Simulation summary

PBE0 predicts that Cd5Se2Te3 (I-4m2) has a calculated E_g^dir of 1.757 eV.
vdW-DF-C09 gives AlBN2 (No. 187) a calculated E_g^dir of 2.321 eV.
GGA-PBEsol predicts that TiNbNO3 (No. 4) has a calculated E_g^dir of 2.189 eV.
HSE06@PBE predicts that RbBr2Cl (No. 123) (at the lattice parameters of CsBr2Cl) (remark: doubtful: the step to a band edge, which was taken from another method's bands, may not hold here) has a calculated E_g^dir of 2.924 eV.
GGA-PBE predicts that Sc2YAlN4 (No. 8) has a calculated E_g^dir of 1.337 eV.
GGA-PBEsol gives HfSi2O6 (No. 21) (-0.8% equibiaxial strain in (100)) a calculated E_g^dir of 5.252 eV.
In experiments on Ga0.5In0.5N (alloy, wurtzite, P63mc), the band gap is 1.75 eV (film, 295 K, optical absorption). HSE06 gives ordered Ga0.5In0.5N (No. 156) a calculated E_g^dir of 1.433 eV.
Measurements on BiOCl (P4/nmm) at ambient pressure find a smallest direct gap of 3.5 eV (298 K, optical absorption). GW (G₀W₀@PBE) predicts that tetragonal BiOCl (P4/nmm) (at 8 GPa) (remark: doubtful: the result may have an error that comes from the set-up or the analysis) has a calculated E_g^dir of 3.402 eV.
HSE06 predicts that Y2InGaSe6 (P-6m2) (at 2 GPa) has a calculated E_g^dir of 0.426 eV.
When Nb2O5 (orthorhombic T-phase, Pbam) at ambient pressure is measured, the band gap is 3.42 eV (powder, UV-vis spectroscopy). PW91 predicts that Nb2O5 (niobium(V) oxide) (No. 55) (under 10 GPa) has a calculated E_g^dir of 1.560 eV.
HSE06@PBE predicts that a 2D form of ordered SnSe0.5S1.5 has a calculated E_g^dir of 1.964 eV.
As measured, BaTiO3 (tetragonal, P4mm) has a smallest direct gap of 3.13 eV (single crystal, 298 K, from k^2 extrapolation, optical absorption edge). GW (G₀W₀@PBE) predicts that rhombohedral BaTiO3 (R3m) (remark: doubtful: the step to a band edge, which was taken from another method's bands, may not hold here) has a calculated E_g^dir of 4.262 eV.
r²SCAN predicts that Cd4HgSe2Te3 (No. 44) has a calculated E_g^dir of 0.543 eV.
GGA-PBE gives CdSiCS (No. 156) a calculated E_g^dir of 0.665 eV.
HSE06@PBE predicts that Cs2RbBr3 (No. 139) has a calculated E_g^dir of 5.301 eV.
GGA-PBE predicts that ordered Ge1.5Si1.5N4 (No. 174) (+3.6% biaxial strain parallel to (0001), zero out-of-plane strain) has a calculated E_g^dir of 2.013 eV.
RPBE gives a 2D form of ordered TiS1.5Se0.5 a calculated E_g^dir of 0.535 eV.
AM05 gives CsPbI3 (cesium lead triiodide) (No. 140) (uniaxial strain ∥ [100]: +3.6%, transverse dimensions constant) a calculated E_g^dir of 1.587 eV.
LDA predicts that KSbO3 (potassium metaantimonate) (No. 148) has a calculated E_g^dir of 2.855 eV.
GW (G₀W₀@PBE) gives KO3Br (No. 160) ([0001]–[11-20] shear strain: +4.5%) (remark: doubtful: the step to a band edge, which was taken from another method's bands, may not hold here) a calculated E_g^dir of 6.080 eV.
Measurements on GaP (F-43m) find a smallest direct gap of 2.78 eV (zincblende, 300 K, at zone centre). HSEsol gives zincblende gallium phosphide a calculated E_g^dir of 2.792 eV.
HSE06@PBE predicts that ZnSiN2 (zinc silicon nitride) (No. 160) (under 9 GPa) has a calculated E_g^dir of 2.441 eV.
HSE06@PBE gives Ga2CS (No. 156) (+3.6% biaxial strain parallel to (10-10), zero out-of-plane strain) a calculated E_g^dir of 1.707 eV.
r²SCAN predicts that LaLuAl2O6 (No. 123) has a calculated E_g^dir of 4.178 eV.